Calculated properties

rhombohedral LaAlS$_{3}$ (R-3c), -1.5% uniaxial strain along [1-100] | optB88-vdW (remark: doubtful: the cells may differ in a second way, such as a distortion that only some of them made, so their differences needn't come from the stated change) | computed smallest direct gap 1.387 eV
monoclinic C$_{6}$H$_{8}$N$_{2}$O$_{2}$ (P2$_{1}$/c), +2% biaxial strain in the (010) plane, other dimensions held | r²SCAN+D4 | computed smallest direct gap 2.641 eV
BaSc2Te4O12 (P-1) | HSEsol | computed smallest direct gap 4.886 eV
tetragonal Ga$_{8}$P$_{7}$Sb (I-42m), +1.6% biaxial strain in the (001) plane | LDA | computed smallest direct gap 0.984 eV
hexagonal BI$_{3}$ (P6$_{3}$/m), at 8 GPa | r²SCAN+D3(BJ) | computed smallest direct gap 2.078 eV
orthorhombic Y$_{2}$S$_{3}$ (Fddd) | HSE12 | computed smallest direct gap 3.114 eV [experiment: Y2S3 (monoclinic, P21/m): band gap 2.58 eV]
orthorhombic MnGaSi (Pnma) | HSEsol | computed smallest direct gap 1.952 eV
Ta2PdS6 (C2/m), +3% biaxial strain in the (100) plane | HSE06+D3(BJ) | computed smallest direct gap 1.080 eV | energy relative to the unstrained cell 16.62 meV/atom | mean in-plane stress, positive in tension 4.573 GPa
orthorhombic Sr$_{2}$NiF$_{6}$ (Cmce) | GW (G0W0 from r²SCAN) (remark: doubtful) | computed smallest direct gap 4.299 eV
triclinic In$_{2}$GaBNP$_{3}$ (P1) | evGW@r²SCAN | computed smallest direct gap 0.698 eV
wolframite-type MgMoO$_{4}$ | AM05 | computed smallest direct gap 2.482 eV [experiment: MgMoO4 (C2/m): optical gap 4.97 eV (the energy at which the edge's Urbach tails converge, from 100 to 500 K, by optical absorption, on a single crystal)]
hemusite (Cu$_{6}$SnMoS$_{8}$), +1.8% shear strain between [110] and [001] | B3PW91 | computed smallest direct gap 2.126 eV
trigonal AuScSe$_{2}$ (P3m1) | HSE06 | computed smallest direct gap 1.761 eV | hole mass (harmonic mean over directions) 0.481 m_e
γ-N | HSE06+D3 | computed smallest direct gap 9.374 eV | hole mass (harmonic mean over directions) 5.133 m_e [experiment: N2 (Pa-3): optical gap 8.5 eV (film, 6 K, VUV absorption)]
rhombohedral VCoNiSi$_{3}$ (R3m) | WC (remark: doubtful: the gap is so narrow that the bands may be crossed or inverted) | computed smallest direct gap 0.908 eV
trigonal Bi$_{2}$Sb$_{4}$SeTe$_{8}$ (P3m1) | HSE06+D3 | computed smallest direct gap 0.485 eV
trigonal BaAl$_{2}$Ti$_{2}$O$_{8}$ (P-3) | PBEsol | computed smallest direct gap 4.748 eV
C14H8Se2 (Pbca) | r²SCAN+rVV10 | computed smallest direct gap 2.683 eV
trigonal In$_{2}$AlN$_{3}$ (P3m1), +0.5% uniaxial strain along [0001] | HSE06@PBE | computed smallest direct gap 1.277 eV
rhombohedral LiCa$_{2}$AgCl$_{6}$ (R3) | optPBE-vdW | computed smallest direct gap 3.746 eV
tetragonal Li$_{2}$MoTe$_{4}$ (I-42m), at 1 GPa | TM (remark: doubtful: the gap is so narrow that the bands may be crossed or inverted) | computed smallest direct gap 0.633 eV
monoclinic Sr$_{2}$Ca$_{4}$SeTe$_{5}$ (C2/m) | LDA | computed smallest direct gap 2.394 eV
orthorhombic W$_{3}$MoO$_{12}$ (Pmmm), +0.8% biaxial strain in the (010) plane | PBEsol | computed smallest direct gap 0.347 eV
monoclinic Zr$_{2}$S$_{3}$Se (C2/m) | r²SCAN+D3(BJ) | computed smallest direct gap 1.070 eV
monoclinic Sn$_{4}$SeS$_{3}$ (Pm), -3.6% biaxial strain in the (010) plane, other dimensions held | HSE06 | computed smallest direct gap 0.750 eV [experiment: SnS0.75Se0.25 (alloy, orthorhombic, Pnma): smallest direct gap 1.2 eV (film, UV-Vis transmission)]
Sn3PtS7Te (R3m), +3% uniaxial strain along [0001], other dimensions held | LC-ωPBE | computed smallest direct gap 5.641 eV
C6H6S6 (P21/c), at 4.5 GPa | rVV10 | computed smallest direct gap 2.025 eV
WMoS$_{3}$Se, 2D form, -1% uniaxial strain in its plane, at right angles to a shortest lattice vector | GW (G0W0 from r²SCAN) | computed smallest direct gap 2.656 eV
tetragonal MgC$_{2}$ (P4$_{2}$/mnm), +1.6% biaxial strain in the (001) plane | MS2 | computed smallest direct gap 3.131 eV
RbTiPO5 (Pna21), at 2.5 GPa | LDA+U | computed smallest direct gap 3.678 eV [experiment: RbTiPO5 (Pna21) at ambient pressure: optical gap 3.35 eV (along b, polarized transmission)]
Hf3SnO8 (P-4m2) | r2SCAN | computed smallest direct gap 3.333 eV
triclinic Al$_{5}$GaN$_{5}$As (P1), -2.4% biaxial strain in the (001) plane | HSE06 | computed smallest direct gap 2.190 eV | hole mass (harmonic mean over directions) 0.753 m_e | energy relative to the unstrained cell 13.63 meV/atom | mean in-plane stress, positive in tension -7.659 GPa